Simulation summary

In experiments on YAl3 (P63/mmc), the formation enthalpy is -186 kJ/mol (give or take 0.019, at 298 K, by high-temperature Calvet calorimetry). With LDA, we obtain for L12 yttrium trialuminide a formation enthalpy of -0.47 eV atom⁻¹.

With GGA-PBE, we obtain for ZrSi5C6 (R3, #146) a formation enthalpy of -0.16 eV atom⁻¹.

With PBE+D3(BJ), we obtain for lithium metathioborate (I-42d, #122) (remark: doubtful: it includes the strain energy of another functional's geometry) a formation enthalpy of -0.93 eV atom⁻¹.

Calculations on Ga5AlAs6 (gallium aluminum arsenide) (P31m, #157) with GGA-PBE (remark: doubtful: it includes the strain energy of another functional's geometry) yield a formation enthalpy of -0.35 eV atom⁻¹.

With optB88-vdW, we obtain for WHfSTe3 (P3m1, #156) a formation enthalpy of -0.64 eV atom⁻¹.

Calculations on Hg3GaN (mercury gallium nitride) (Pm-3m, #221) with SevenNet-0 (machine-learned potential) yield a formation enthalpy of 0.81 eV atom⁻¹.

With optB88-vdW, we obtain for B2 VRu (Pm-3m, #221) a formation enthalpy of -0.21 eV atom⁻¹.

With GGA-PBE, we obtain for Cu4Cd4AsP3 (P-43m, #215) a formation enthalpy of 0.08 eV atom⁻¹.

Calculations on MoZr4N5 (molybdenum zirconium nitride) (Immm, #71) with r²SCAN yield a formation enthalpy of -1.64 eV atom⁻¹.

Calculations on cubic SRO with GGA-PBEsol (remark: doubtful) yield a formation enthalpy of -1.85 eV atom⁻¹.

Calculations on Mg2Sn2GeO8 (C2/m, #12) with GGA-PBEsol yield a formation enthalpy of -2.01 eV atom⁻¹.

With r²SCAN, we obtain for Ba2RuNbO6 (barium ruthenium niobium oxide) (Fm-3m, #225) (remark: doubtful: it includes the strain energy of another functional's geometry) a formation enthalpy of -2.67 eV atom⁻¹.

Calculations on TaWMo2S8 (P3m1) with GGA-PBE (remark: doubtful: it includes the strain energy of another functional's geometry) yield a formation enthalpy of -0.90 eV atom⁻¹.

With rSCAN, we obtain for Ba2PbSnO6 (P4/mmm) (remark: doubtful: it includes the strain energy of another functional's geometry) a formation enthalpy of -2.24 eV atom⁻¹.

With SevenNet-l3i5 (machine-learned potential), we obtain for CaGa2Al2 (C2/m) a formation enthalpy of -0.31 eV atom⁻¹.

Calculations on In3Ga2AlSb6 (indium gallium aluminum antimonide) (P3m1, #156) (P3m1 order with 25% unlike pairs) with GGA-PBEsol yield a formation enthalpy of -0.07 eV atom⁻¹.

Calculations on pilsenite (Bi4Te3) with PET-OMat-S (machine-learned potential) yield a formation enthalpy of -0.16 eV atom⁻¹.

Calculations on cesium chromium tribromide (C2/m, #12) with r²SCAN (remark: doubtful: it includes the strain energy of another functional's geometry) yield a formation enthalpy of -1.57 eV atom⁻¹.

With r2SCAN+D3(BJ), we obtain for Ta3Hf4ZrSi8 (tantalum hafnium zirconium silicide) (Pmm2, #25) a formation enthalpy of -0.41 eV atom⁻¹.

Calculations on In3GaSb4 (indium gallium antimonide) (P-43m, #215) with GGA-PBEsol yield a formation enthalpy of -0.08 eV atom⁻¹.

Calculations on Gd4Zn5Ge6 (gadolinium zinc germanide) (Cmc21, #36) with PBE+U yield a formation enthalpy of -0.54 eV atom⁻¹.

When MgS (Fm-3m) is measured, the formation enthalpy is -346 kJ/mol (298.15 K). With GGA-PBEsol, we obtain for MgS (F-43m) a formation enthalpy of -1.41 eV atom⁻¹.

With r²SCAN, we obtain for intermetallic Mn3Ir3Sn2 (P4mm, #99) (remark: doubtful: it includes the strain energy of another functional's geometry) a formation enthalpy of -0.09 eV atom⁻¹.

Calculations on Al4N3P (P-6m2, #187) with rev-vdW-DF2 yield a formation enthalpy of -0.21 eV atom⁻¹.

With GGA-PBE, we obtain for Si3Ge7C2 (Cm, #8) a formation enthalpy of 0.39 eV atom⁻¹.

With GGA-PBE, we obtain for WMoO6 (P4mm) a formation enthalpy of -2.03 eV atom⁻¹.

With GGA-PBE, we obtain for HfMoS5 (I4mm) a formation enthalpy of -0.48 eV atom⁻¹.

With optB86b-vdW, we obtain for intermetallic Fe3Co2Mn (P-3m1, #164) (remark: doubtful: it includes the strain energy of another functional's geometry) a formation enthalpy of 0.05 eV atom⁻¹.

Calculations on Sc5Al3N8 (Pm) with GGA-PBEsol (remark: doubtful: it includes the strain energy of another functional's geometry) yield a formation enthalpy of -1.77 eV atom⁻¹.

With LAK, we obtain for CPb9 (I-4) (remark: doubtful: it includes the strain energy of another functional's geometry) a formation enthalpy of 0.39 eV atom⁻¹.

With PET-OMAD-S+D3(BJ) (machine-learned potential), we obtain for InGaSbAs (P3m1) a formation enthalpy of -0.05 eV atom⁻¹.

With GGA-PBEsol, we obtain for Hf4CN3 (Pm-3m, #221) a formation enthalpy of -1.78 eV atom⁻¹.